Simulation summary

With DFT-PBE, we obtain for ScGa2AlO6 in R3, No. 146 (R3-type order, 54% pairs of dissimilar atoms) a volume of 10.2 Å³/atom.
Calculations on In4PSb3 in P3m1, No. 156 ((0001) in-plane biaxial strain of -1.6%) with PET-OMAD-S (machine-learned potential) yield a volume of 31.4 Å³/atom.
With MACE-MPA-0 (machine-learned potential), we obtain for KCuO in P4/mmm, No. 123 a volume of 20.6 Å³/atom. In the lab, KCuO (I-4m2) shows a volume of 19.82 Å³/atom (diffraction).
With revTPSS, we obtain for AgAlTe2 in I-42d a volume of 30.5 Å³/atom. Experimentally, it has a volume of 29.31 Å³/atom (diffraction).
Calculations on Ca3MnO4 in C2/m, No. 12 ((010) in-plane biaxial strain of +1%) with DFT-PBEsol yield a volume of 13.0 Å³/atom.
Calculations on InAlP2 in P-4m2, No. 115 ((001) in-plane biaxial strain of +2%) with DFT-PBEsol yield a volume of 23.2 Å³/atom.
Calculations on WMoS3Te in P3m1, No. 156 ((0001) in-plane biaxial strain of +3%) with PET-MAD-S 1.6+D3(BJ) (machine-learned potential) yield a volume of 20.5 Å³/atom.
Calculations on Nb3Co3Ge2Si in P-62m, No. 189 ((10-10) in-plane biaxial strain of -1%) with DFT-PBEsol yield a volume of 13.4 Å³/atom.
Calculations on rutile MoO2 in P42/mnm, No. 136 (pressure: 5 GPa, starting prototype: rutile) with DFT-PBE yield a volume of 11.4 Å³/atom. Experimentally, MoO2 (P42/mnm) at ambient pressure has a volume of 11.02 Å³/atom (diffraction).
With MACE-MPA-0 (machine-learned potential), we obtain for HfTi3Si4 in Pm (-2% biaxial strain in the (001) plane) a volume of 15.1 Å³/atom.
With DFT (LDA), we obtain for Pb6S3SeTe2 in C2/m, No. 12 a volume of 27.8 Å³/atom.
Calculations on LuAlO3 in I4/mcm, No. 140 with DFT-PBE yield a volume of 10.0 Å³/atom.